Calculated properties

r2SCAN predicts that AgAuMn2F6 (P-1) has a net spin moment of 0.00 Bohr magnetons per atom.
PBEsol gives TaNbCo4 (R-3m) (spins alternating (11-20) planes) (remark: doubtful) a net spin moment of 0.14 Bohr magnetons per atom.
SCAN predicts that Hf3VO8 (C2/m) has a net spin moment of 0.08 Bohr magnetons per atom.
WC gives orthorhombic Co2Pd (Immm, orthorhombic) a net spin moment of 1.25 Bohr magnetons per atom.
PBE+U gives tetragonal MnInF4 (I4/mcm, tetragonal) a net spin moment of 0.67 Bohr magnetons per atom.
LDA predicts that a sheet of TiVS4 (on the lattice of HfVS4) has a net spin moment of 0.17 Bohr magnetons per atom.
MS2 predicts that cubic FePbCaSrO6 (F-43m, cubic) has a net spin moment of 0.34 Bohr magnetons per atom.
PBE predicts that tetragonal NiCoRu (I4mm, tetragonal) (remark: doubtful) has a net spin moment of 0.40 Bohr magnetons per atom.
PBE+D2 gives L21 Pd2MnSb a net spin moment of 1.08 Bohr magnetons per atom. In the lab, it shows a saturation moment per atom of 1.1 μB (powder).
PBE predicts that tetragonal MnNa5SO2 (P4/mmm, tetragonal) has a net spin moment of 0.44 Bohr magnetons per atom.
rev-vdW-DF2 predicts that VFeS2F2 (Pmm2) has a net spin moment of 0.53 Bohr magnetons per atom.
PBE+U gives monoclinic SnCo2KF9 (C2/c, monoclinic) a net spin moment of 0.00 Bohr magnetons per atom.
r2SCAN gives monoclinic MnSr2O3 (C2/c, monoclinic) a net spin moment of 0.00 Bohr magnetons per atom.
PBE+U gives cubic Ir3MnO4F6 (Fm-3m, cubic) a net spin moment of 0.36 Bohr magnetons per atom.
PBE gives tetragonal Ni2RuV4Ge8 (P-4m2, tetragonal) a net spin moment of 0.00 Bohr magnetons per atom.
PBE predicts that YCr6Ga4Al2 (Immm) has a net spin moment of 0.00 Bohr magnetons per atom.